Relaxed structures from a DFT study of vanadium (V, which isn't a vacancy) on Ti's site in PbTiO3 (P4mm)

They can include metastable forms and reference structures, such as a clean host or a free molecule. Learned potentials proposed many of the starting structures, and made any amorphous part.

A periodic cell (O36Pb12Ti11V, charge -1, net moment 2 μB), relaxed in DD-RSH-CAM:
60
Lattice="7.6846 -3.8423 4.4826 3.8423 7.6846 -4.4826 -3.8423 7.6846 4.4826" pbc="T T T"
Pb 3.849 7.691 -4.294
O 3.827 5.739 -2.793
Ti 5.772 5.754 -2.341
O 1.917 1.917 -0.607
O 1.911 5.768 -0.63
O 5.773 5.759 -0.627
O 1.921 9.611 -0.628
Pb 3.884 7.726 0.132
Pb 7.628 7.743 0.126
Pb 3.901 11.473 0.126
Pb 0.007 3.831 0.197
Pb 3.83 3.84 0.19
Pb 7.683 3.851 0.156
Pb -0.005 7.687 0.165
Pb 0.001 11.524 0.16
O 1.918 -0.062 1.691
O 5.774 -0.008 1.698
O -0.054 1.921 1.688
O 3.893 1.92 1.691
O 7.683 1.911 1.672
O 5.776 3.85 1.692
O 9.587 3.832 1.688
O 1.922 3.905 1.693
O -0.005 5.785 1.699
O 3.86 5.779 1.692
O 7.681 5.766 1.673
O 1.919 7.697 1.673
O 5.77 7.683 1.687
O -0.012 9.602 1.693
O 3.835 9.604 1.687
O 1.914 11.514 1.675
Ti 1.932 5.771 2.148
Ti 9.6 5.774 2.141
Ti 1.916 9.607 2.146
Ti 5.765 9.607 2.117
V 1.919 1.921 2.16
Ti 5.759 1.922 2.153
Ti 9.596 1.916 2.15
Ti 5.774 5.767 2.151
O 5.764 9.599 3.828
O 5.766 -1.929 3.863
O 5.763 1.929 3.865
O -1.929 5.76 3.861
O 1.936 5.766 3.862
O 5.78 5.77 3.858
O 1.933 9.604 3.851
O 1.924 1.925 3.994
Pb 3.804 3.807 4.621
Pb 3.842 7.677 4.643
Pb -0.018 7.69 4.678
O 5.754 0.019 6.178
O 3.848 1.929 6.174
O 1.925 3.847 6.175
O 5.759 3.848 6.178
O 0.014 5.746 6.18
O 3.843 5.758 6.176
O 5.751 7.674 6.172
Ti 5.763 1.926 6.64
Ti 1.924 5.763 6.641
Ti 5.753 5.756 6.642
